Calculated properties

lithium tin oxide Li2Sn2O5 (Ccc2, #37), +1% uniaxial strain along [010] by rigid-ion Morse (force field) → atomic volume 15.7 Å3/atom
magnesium zinc telluride MgZnTe2 (R3m, #160), -0.5% uniaxial strain along [11-20] by DFT-PBEsol → strain energy per atom 0.123 meV atom⁻¹, uniaxial tensile stress (negative in compression) -0.238 GPa
Pb2CuTeO6 (I4/m, #87), +2% biaxial strain in the (001) plane by r²SCAN+rVV10 → orientationally averaged effective hole mass (harmonic average) 1.290 m_0, largest on-site spin moment 0.698 μ_B, strain energy per atom 5.976 meV atom⁻¹, mean in-plane stress (negative in compression) 3.634 GPa
tantalum niobium selenide TaNbSe8 (P422, #89) by DFT-PBE → elastic tensor component C33 125.4 GPa, elastic tensor component C44 25.44 GPa
zirconium selenide ZrSe2, freestanding sheet by DFT-PBE (remark: without LO-TO splitting) → highest phonon wavenumber at q = 0 (without LO–TO splitting) 250 1/cm
barium calcium silicide BaCaSi4 (P2/m, #10) by DFT-PBEsol → mass density 3.488 g cm⁻³, average nearest-neighbor distance 2.623 Å, unit-cell parameter a 5.082 Å, b-axis lattice constant 3.978 Å, c-axis lattice parameter 6.825 Å, β angle of the conventional unit cell 91.17 °
Mo3WS5Se3 (P3m1, #156), +0.8% biaxial strain in the (0001) plane by GFN1-xTB (tight binding) (remark: doubtful: it relaxed to a cell whose proportions differ from the given one's by over 8%) → calculated E_gap 0.54 eV
FeBC (P63mc), +0.5% biaxial strain in the (11-20) plane by DFT-PBE → unit-cell parameter a 2.732 Å, c-axis lattice parameter 7.523 Å, mass density 5.391 g cm⁻³, average nearest-neighbor distance 1.748 Å, minimum first-shell distance around Fe 2.028 Å, maximum first-shell Fe–neighbour separation r_max 2.349 Å
Mn-Fe-Pt compound MnFe6Pt (P4/mmm, #123) by DFT-PBEsol (remark: doubtful) → near-Fermi-level density of states (DOS, window half-width ≈ 0.2 eV) 1.171 states/eV per atom, spin polarization near EF 14.17 %, largest on-site spin moment 2.315 μ_B
cubic perovskite PbSnO3 by DFT-r2SCAN (remark: doubtful) → orientationally averaged effective hole mass (harmonic average) 1.430 m_0
niobium tantalum phosphide NbTaP2 (P-6m2, #187), -3% uniaxial strain along [1-100] by DFT-PBE → near-Fermi-level density of states (DOS, window half-width ≈ 0.2 eV) 0.159 states/eV per atom, avg. Fermi velocity vF 3.526 10⁵ m/s, strain energy per atom 10.11 meV atom⁻¹, uniaxial tensile stress (negative in compression) -6.778 GPa
magnesium manganese oxide Mg3Mn4O7 (Immm, #71) by DFT-PBEsol → unit-cell parameter a 3.050 Å, b-axis lattice constant 4.261 Å, c-axis lattice parameter 21.48 Å, mass density 4.813 g cm⁻³, average nearest-neighbor distance 2.120 Å, minimum first-shell distance around Mg 2.090 Å
3C-SiC (F-43m, #216) by MACE-MPA-0 (machine-learned potential) (remark: without LO-TO splitting) → highest phonon wavenumber at q = 0 (without LO–TO splitting) 745 1/cm [measured: highest zone-centre phonon = 797.5 cm⁻¹ (3C (zinc blende), 292 K, FTIR reflectance)]
GaAl2P3 (Imm2), on the lattice of GaAl2As3 by optB88-vdW → calculated minimum direct band gap 1.499 eV
indium aluminum antimonide InAlSb2 (P3m1, #156) by HSE06@PBE → calculated E_gap 1.11 eV
Y3AlO6 (R3), -1.6% biaxial strain in the (0001) plane by HSE06@PBE → calculated E_gap 6.66 eV
SnOS (P213, #198), +3% uniaxial strain along [110] by B3LYP → calculated minimum direct band gap 1.261 eV
Ni6CSi2 (P-62m, #189) by DFT-r2SCAN → near-Fermi-level density of states (DOS, window half-width ≈ 0.2 eV) 0.265 states/eV per atom
wurtzite CdSe, +3% uniaxial strain along [0001] by MACE-MPA-0 (machine-learned potential) → lowest optical-branch frequency at the BZ center (negative for an imaginary mode) 36.36 1/cm
Pb2FeNbO6 (P4/mmm), +1.6% uniaxial strain along [001], other dimensions held by PET-OMat-S (machine-learned potential) → strain energy per atom 2.335 meV atom⁻¹, uniaxial tensile stress (negative in compression) 3.434 GPa
Ti2MoAlC2 (P63mc), at 2.5 GPa by DFT-PBE → atomic volume 12.3 Å3/atom
Ta2Nb3VN6 (P3m1), +3% uniaxial strain along [1-100] by DFT-PBEsol → unit-cell parameter a 2.964 Å, c-axis lattice parameter 16.87 Å, mass density 10.23 g cm⁻³, average nearest-neighbor distance 2.183 Å, minimum first-shell distance around N 2.115 Å, maximum first-shell N–neighbour separation r_max 2.242 Å
tungsten telluride WTe2, freestanding sheet by revPBE → average in-plane Young's modulus of the sheet 83.21 N/m
VW (Cmmm) by DFT-r2SCAN → DOS at the Fermi level 0.902 states/eV per atom, avg. Fermi velocity vF 4.996 10⁵ m/s